Computed values

crystal & space group & functional & result & experimental value \\
\hline
VRuOsGa & F-43m & PBEsol & smallest principal value of the phonon-limited resistivity tensor at 300 K 22.25 μΩ cm; resistivity anisotropy ρ$_{max}$/ρ$_{min}$ 1.00; Ziman resistivity ρ$_e$-ph at T = 77 K 2.97 μΩ cm; temperature coefficient of the phonon-limited resistivity at 300 K 0.37 % per K; electron momentum relaxation time at 300 K (Drude model) 24.3 fs; plasma frequency (PBEsol) 3.01 eV & - \\
Zr$_2$Ga$_3$ & Fdd2 & r²SCAN & 300 K resistivity of 8-nm-wide square nanowires calculated with the r²SCAN functional 40.6 μΩ cm & - \\
cotunnite-type SnCl$_2$ & - & r²SCAN & electronic contribution to the dielectric constant 4.34; frequency of the softest optical mode at the Brillouin-zone center 11 cm^-1; maximum phonon frequency ω$_{max}$ at Γ (with NAC) 268 cm^-1 & - \\
NaScTi$_2$N$_4$ & R$\bar{3}$m & r²SCAN & net magnetization 0.00 μB/atom & - \\
tetragonal ZrO$_2$ & - & r²SCAN & ρ$_{calc}$ 6.04 g/cm3; formation energy ΔE$_{cp}$ relative to the most competing phases 27 meV/atom; atomisation energy per atom 7.51 eV/atom & density = 6.1 g/cm³ (tetragonal); ZrO2 (monoclinic, P21/c): cohesive energy = 7.63 eV per atom (atomization enthalpy at 298 K, thermochemical cycle) \\
AlSnO(BO$_3$) & Pnma & HSE06 & theoretical bandgap 3.66 eV & band gap = 3.69 eV (powder, UV/Vis diffuse reflectance) \\
BiNi3S3 & C2 & r²SCAN & net magnetization 0.00 μB/atom & - \\
TmRh3B2 & P6/mmm, No. 191 & r²SCAN, quasi-harmonic to first order & coefficient of thermal expansion α$_a$ in the a direction at 300 K calculated with r2SCAN 4.8 ppm/K; axial thermal expansivity along b at T = 300 K from r²SCAN 4.8 ppm/K; axial thermal expansivity (1/c)(dc/dT) at 300 K from the r2SCAN meta-GGA 20.5 ppm/K & - \\